- FePtNi<sub>6</sub> in P4/mmm: DFT-LDA average DOS within approximately ±0.2 eV of the Fermi level 1.324 states/eV per atom, spin polarisation of the electronic states near the Fermi level -54.40 %, largest local magnetic moment (spin contribution) 2.720 μB
- spinel ZnCr<sub>2</sub>S<sub>4</sub>: r2SCAN meta-GGA largest local magnetic moment (spin contribution) 2.769 μB
- B1 BaSe: GGA-PBE computed electronic band gap 1.97 eV [lab value: band gap 3.7 eV]
- B2 CsF: GGA-PBEsol atomic volume 23.0 Å³ per atom [lab value: CsF (Fm-3m): volume 27.11 Å³/atom (diffraction)]